Within BLYP, the zirconium titanium oxide ZrTiO4 [P2/c, no. 13] ((010) biaxial strain, ε∥ = +2%, ε⊥ = 0) (remark: doubtful) is found to have a harmonic mean of the directional hole effective masses of 1.780 m_0.

the lead strontium titanium oxide PbSrTi2O6 [Amm2, no. 38] was studied in mBJ (remark: doubtful), where its harmonic mean of the directional hole effective masses equals 1.051 m_0.

Within DFT (PBEsol), the sodium mercury iodide Na2HgI4 [I-4, no. 82] ((001) biaxial strain, ε∥ = +2%, ε⊥ = 0) is found to have a harmonic mean of the directional hole effective masses of 0.895 m_0, a ΔE vs. the undeformed cell of 1.618 meV per atom and a mean biaxial stress (tension positive) of 0.348 GPa.

Within DFT (PBEsol), the hafnium zirconium titanium oxide HfZrTi2O8 [P2, no. 3] is found to have a harmonic mean of the directional hole effective masses of 1.593 m_0.

In experiments on unstrained PbCsBr3 (Pnma), the hole mass is 0.24 m_e (single crystal, angle-resolved photoelectron spectroscopy). cubic PbCsBr3 (+2.4% strain applied along the [110] axis) was studied in DFT (PBE), where its harmonic mean of the directional hole effective masses equals 0.185 m_0, its ΔE vs. the undeformed cell equals 1.120 meV per atom and its tension-positive uniaxial stress equals 0.350 GPa.

Tl2As2TiS6 [P-3, no. 147] was studied in DFT (PBE), where its harmonic mean of the directional hole effective masses equals 0.513 m_0, its arithmetic mean of the Voigt and Reuss shear moduli equals 14.00 GPa, its Hill-averaged Young's modulus equals 35.74 GPa, its elastic constant C11 equals 69.17 GPa and its elastic constant C12 equals 27.18 GPa.

Within rVV10, Al2AsSb [P-4m2, no. 115] (-2% strain applied along the [100] axis) is found to have a harmonic mean of the directional hole effective masses of 0.183 m_0.

Within LAK, Tl6SiGeF14 [Cmmm, no. 65] (pressurized to 3 GPa) is found to have a harmonic mean of the directional hole effective masses of 1.126 m_0.

LiNbO3-type TaLiO3 was studied in GLLB-SC (remark: doubtful), where its harmonic mean of the directional hole effective masses equals 2.226 m_0.

GeSiO4 [F-43m] (on the lattice of SnSiO4) was studied in DFT-LDA (remark: doubtful), where its harmonic mean of the directional hole effective masses equals 1.686 m_0.

Within DFT-LDA, YScAl2N4 [C2/m] is found to have a harmonic mean of the directional hole effective masses of 0.476 m_0.

An isolated sheet of Mo2W2S7Se (+2% in-plane biaxial strain) was studied in DFT (PBEsol), where its harmonic mean of the directional hole effective masses equals 2.000 m_0.

Y2GeMoS8 [I-4m2] was studied in DFT (PBEsol) (remark: doubtful), where its harmonic mean of the directional hole effective masses equals 1.935 m_0.

LiCa2LaTi4O12 [I4/mmm] was studied in DFT-LDA (remark: doubtful), where its harmonic mean of the directional hole effective masses equals 2.084 m_0.

Within DFT (PBE), Zn4MgS3Se2 [R3m, no. 160] (-1.2% strain applied along the [1-100] axis) is found to have a harmonic mean of the directional hole effective masses of 0.391 m_0, a ΔE vs. the undeformed cell of 0.752 meV per atom and a tension-positive uniaxial stress of -0.891 GPa.

sinoite (Si2N2O) ((010) in-plane biaxial strain of -3%) was studied in PBE+D3(BJ), where its harmonic mean of the directional hole effective masses equals 1.646 m_0, its ΔE vs. the undeformed cell equals 19.68 meV per atom and its mean biaxial stress (tension positive) equals -9.144 GPa.

the manganese nickel fluoride MnNi3F8 [P2/m, no. 10] was studied in DFT (PBEsol) (remark: doubtful), where its harmonic mean of the directional hole effective masses equals 3.998 m_0.

B2NP [R3m, no. 160] was studied in DFT (PBE), where its harmonic mean of the directional hole effective masses equals 0.302 m_0, its arithmetic mean of the Voigt and Reuss shear moduli equals 182.9 GPa, its Hill-averaged Young's modulus equals 426.8 GPa, its elastic constant C11 equals 424.9 GPa and its elastic constant C12 equals 99.69 GPa.

Within GLLB-SC, tetragonal TiCaO3 perovskite (-1% strain applied along the [110] axis) (remark: doubtful) is found to have a harmonic mean of the directional hole effective masses of 2.430 m_0.

Within DFT (PBE), zinc-blende BP [F-43m, no. 216] is found to have a harmonic mean of the directional hole effective masses of 0.280 m_0.

hexagonal GeO2 ((0001) in-plane biaxial strain of +2%) was studied in revPBE (remark: doubtful), where its harmonic mean of the directional hole effective masses equals 3.874 m_0.

Pb3HfTi2O9 [Cmmm] (at 4 GPa) was studied in BLYP, where its harmonic mean of the directional hole effective masses equals 0.511 m_0.

Within DFT (PBE), RbLiSO [P3m1] is found to have a harmonic mean of the directional hole effective masses of 2.666 m_0.

the hafnium zirconium oxide Hf3ZrO8 [Cmmm, no. 65] (pressurized to 10 GPa) was studied in DFT (PBEsol) (remark: doubtful), where its harmonic mean of the directional hole effective masses equals 0.699 m_0.

GaBP2 [R3m, no. 160] was studied in PW91, where its harmonic mean of the directional hole effective masses equals 0.276 m_0, its arithmetic mean of the Voigt and Reuss shear moduli equals 73.51 GPa, its Hill-averaged Young's modulus equals 176.9 GPa, its elastic constant C11 equals 191.9 GPa and its elastic constant C12 equals 44.67 GPa.

Mg2SnGeN4 [Pc] (+1% biaxial strain in the (001) plane) was studied in DFT (PBE), where its harmonic mean of the directional hole effective masses equals 0.480 m_0.

defect pyrochlore TaAgO3 ((110) in-plane biaxial strain of +1.2%) was studied in DFT (PBE) (remark: doubtful), where its harmonic mean of the directional hole effective masses equals 1.111 m_0.

Within DFT-LDA, GeSi4C5 [I-4m2, no. 119] (-2.4% strain applied along the [110] axis) is found to have a harmonic mean of the directional hole effective masses of 0.486 m_0, a ΔE vs. the undeformed cell of 6.124 meV per atom and a tension-positive uniaxial stress of -7.737 GPa.

Mn3SSe2 [C2/m] was studied in DFT (PBEsol), where its harmonic mean of the directional hole effective masses equals 0.229 m_0 and its largest on-site spin moment equals 4.072 Bohr magnetons.

Al2InP2As [P3m1, no. 156] was studied in PW91, where its harmonic mean of the directional hole effective masses equals 0.245 m_0.

γ-Ca2SiO4 ((001) in-plane biaxial strain of -3%) was studied in r2SCAN meta-GGA, where its harmonic mean of the directional hole effective masses equals 3.443 m_0, its ΔE vs. the undeformed cell equals 14.17 meV per atom and its mean biaxial stress (tension positive) equals -5.394 GPa.

Within r2SCAN meta-GGA, LaB2O4Cl [P-1, no. 2] is found to have a harmonic mean of the directional hole effective masses of 2.352 m_0.